- GdCuSi (gadolinium copper silicide) (P6_3/mmc): PBEsol lattice constant a 4.114 angstrom, length of lattice vector c 7.544 angstrom, density ρ 7.474 g cm⁻³, mean nearest-neighbour distance 2.595 angstrom, mean Gd–neighbor distance (12 nearest neighbors) 3.033 angstrom
- Ti6SnPb intermetallic (P-3), (3+3) SL: HSE03 DOS near E_F (about ±0.4 eV) 1.105 states/eV per atom
- Hf6FeSe2 (P-62m): SCAN+rVV10 DOS near E_F (about ±0.4 eV) 0.612 states/eV per atom
- BaSrIn2Sn2H2 (Pm), 1 + 1 superlattice: TASK hole effective mass (harmonic mean over directions) 0.095 m0
- Co3PtZr2Si2Ge2 (Pmm2), (1+1) SL: LDA DOS near E_F (about ±0.4 eV) 0.542 states/eV per atom
- Ni2SnTe2 (nickel tin telluride), sheet, 2L, θ = 180°, Te atop Ni: r2SCAN+rVV10 work function 5.1 eV
- MnPtNi2 intermetallic (I-4m2): OFR2 (remark: not the ground state) magnetic moment per atom 1.3 μB per atom
- MgZnC3 (magnesium zinc carbide) (P2/m), (1+1) SL: revTPSS (remark: doubtful: it includes the strain energy of another functional's geometry) ΔH_f 0.3 eV/atom
- YCd3 (Fm-3m): M11-L DOS near E_F (about ±0.4 eV) 0.307 states/eV per atom
- SnAg2AsSe4 (P1): optB88-vdW DOS near E_F (about ±0.4 eV) 0.390 states/eV per atom
- Ta5VPdAu intermetallic (Pmm2), (1+1) SL: PBEsol ΔH_f -0.1 eV/atom
- Zr6FeSe2 (zirconium iron selenide) (P-62m): HSE06 ΔH_f -0.6 eV/atom
- Cd2SiGeN4 (P222_1), (2+2) SL: LDA (remark: doubtful) hole effective mass (harmonic mean over directions) 1.045 m0
- rutile niobium dioxide: HSE06 calculated energy gap 0.0 eV [experiment: NbO2 (I41/a): band gap 0.88 eV]
- Ti6GeSb (Amm2), (1+1) SL: PET-OMat-S (machine-learned potential) V/N 17 Å^3/atom
- ErPdAsP (P4/nmm): PBEsol magnetic moment per atom 0.6 μB per atom
- niobium carbide (P-6m2): r²SCAN DOS near E_F (about ±0.4 eV) 0.719 states/eV per atom
- Hf3Zr3N2 (hafnium zirconium nitride) (R-3), (2+2) SL: SevenNet-l3i5 (machine-learned potential) ΔH_f -1.0 eV/atom
- ZrPtCuIn intermetallic (P4_2/mmc): LDA (VWN) calculated energy gap 0.0 eV
- CrMoB (chromium molybdenum boride) (P4/nbm), (2+2) SL: PBEsol θ_D from elastic constants 676.5 K
- Au2AgIn intermetallic (Pmmn): PBEsol lattice constant a 4.721 angstrom, unit-cell parameter b 5.943 angstrom, length of lattice vector c 5.076 angstrom, density ρ 14.38 g cm⁻³, mean nearest-neighbour distance 2.889 angstrom, mean Au–neighbor distance (12 nearest neighbors) 2.931 angstrom
- β-AuTi3 (Pm-3n): BEEF-vdW DOS near E_F (about ±0.4 eV) 1.186 states/eV per atom
- Hf4AgHgN2 (hafnium silver mercury nitride) (P-6m2), (1+1) SL: WC DOS near E_F (about ±0.4 eV) 0.454 states/eV per atom
- AlB2-type yttrium diboride (P6/mmm): SCAN (remark: doubtful: it includes the strain energy of another functional's geometry) ΔH_f -0.6 eV/atom
- Ga2ZnIr2Co2Fe (P4/mmm), (2+2) SL: LDA DOS near E_F (about ±0.4 eV) 0.565 states/eV per atom, spin polarization ratio near the Fermi energy -12.03 %, Voigt–Reuss–Hill shear modulus 102.8 GPa, Young's modulus E in the Hill approximation 270.7 GPa, C11 401.2 GPa, C12 139.7 GPa
- AgAuCu4 intermetallic (C2/m), (2+2) SL: r²SCAN mean Au–neighbor distance (12 nearest neighbors) 2.694 angstrom, mean Ag–neighbor distance (12 nearest neighbors) 2.694 angstrom
- WRe4Al intermetallic (F-43m): HSE06 DOS near E_F (about ±0.4 eV) 0.666 states/eV per atom
- LaAlY2Ag4 (P4/mmm), 1 + 1 superlattice: rSCAN (remark: doubtful: it includes the strain energy of another functional's geometry) ΔH_f -0.2 eV/atom
- AuCuS2F2 (P2/m), (1+1) SL: LDA V/N 16 Å^3/atom
- LaCuAuGa2 intermetallic (I-4m2): LDA DOS near E_F (about ±0.4 eV) 0.600 states/eV per atom
- aluminum antimonide (P6_3/mmc): HSE06 DOS near E_F (about ±0.4 eV) 0.279 states/eV per atom
- cubic calcium metagermanate perovskite: rigid-ion Morse (force field) V/N 11 Å^3/atom [experiment: CaGeO3 (Pnma): volume 10.32 Å³/atom (diffraction)]